PBEsol predicts that In2BNP2 [Cm] has a lowest zone-center optical phonon frequency (negative if imaginary) of 67.24 cm^-1.

PBEsol predicts that K2SCl6 [C2/m] has a G_VRH of 8.38 GPa, a Hill Young's modulus EH of 21.34 GPa, a Hill-averaged Poisson ratio of 0.273, an aggregate compressional wave velocity VP of 3.358 km/s and a polycrystalline transverse sound velocity of 1.875 km/s.

SevenNet-l3i5 (machine-learned potential) gives Y3LuCo4 [Cm] a formation energy per atom of -0.25 eV/atom.

PBEsol predicts that CrTiSiC3 [P3m1] has a C13 of 115.4 GPa, a C33 of 341.3 GPa, a C44 of 5.42 GPa, a maximum local spin moment of 1.378 μB and a Hill-averaged Poisson ratio of 0.411.

AM05 predicts that D022 VNi3 [I4/mmm] (+1.5% isotropic strain within the (001) plane) has a mean atomic volume of 10.9 A^3/atom. In experiments on unstrained VNi3 (I4/mmm), the volume is 11.31 Å³/atom (diffraction).

PBEsol gives PbSnTe2 [R3m] (uniaxially strained by +2.4% along [1-100], zero transverse strain) (remark: without LO-TO splitting) an ω_max(Γ) of 126 cm^-1. In the lab, unstrained Pb0.5Sn0.5Te (alloy, cubic rocksalt, Fm-3m) shows a highest zone-centre phonon of 41.13 cm⁻¹ (300 K, inelastic neutron scattering).

AM05 predicts that PdCuSc2 [Fm-3m] has a DOS within ~0.2 eV of EF of 0.710 states/eV per atom and an average vF of 5.076 10⁵ m/s.

HSE06 gives MgIn2HfO6 [R3] (uniaxial strain ∥ [11-20]: -3%) an average lateral strain of 1.062 %.

LDA gives In3GaN4 [P-4m2] a mean atomic volume of 14.2 A^3/atom.

PBEsol predicts that Y2MnRe3Al4C2 [Fmmm] has a mean atomic volume of 15.3 A^3/atom.

optB88-vdW predicts that Ba4SeS2Te [Pmmm] has a lowest zone-center optical phonon frequency (negative if imaginary) of 45.05 cm^-1.

r2SCAN gives MgCdGe2P4 [I-4] a mean atomic volume of 22.2 A^3/atom.

PBEsol+DMFT gives ZrTi3Ta4Si4 [I4mm] a maximum long-time d-shell magnetic moment in the paramagnetic phase of 0.127 μB, a max. d-shell μ_inst of 1.637 μB and a quasiparticle mass renormalisation of 1.090.

MS-PBEl gives Na3H2At [I4/mmm] (+2% isotropic strain within the (001) plane) a strain energy of 3.170 meV atom⁻¹ and a mean in-plane stress σ∥ (positive = tensile) of 0.986 GPa.

PBEsol gives KMg4Sb3 [R-3m] (+3% biaxial strain in the (0001) plane, other dimensions held) a strain energy of 14.15 meV atom⁻¹ and a mean in-plane stress σ∥ (positive = tensile) of 2.357 GPa.

GFN1-xTB (tight binding) predicts that 2H-SiC (uniaxial strain ∥ [1-100]: -0.8%) has a strain energy of 0.802 meV atom⁻¹ and a uniaxial stress (tension positive) of -2.836 GPa.